Calculated properties

Calculations on cubic CaTiO3 (space group Pm-3m) with HSE06 yield an average volume per atom of 11 A^3/atom. In experiments on CaTiO3 (Pnma), the volume is 11.18 Å³/atom (diffraction).

Calculations on AgSr2BiS4 (space group Cmmm) with r2SCAN yield an average volume per atom of 25 A^3/atom.

With r2SCAN, we obtain for NiAuSn2 (space group P-3m1) an average volume per atom of 20 A^3/atom.

Calculations on YAg2ScF12 (space group P-1) with r2SCAN yield an average volume per atom of 14 A^3/atom.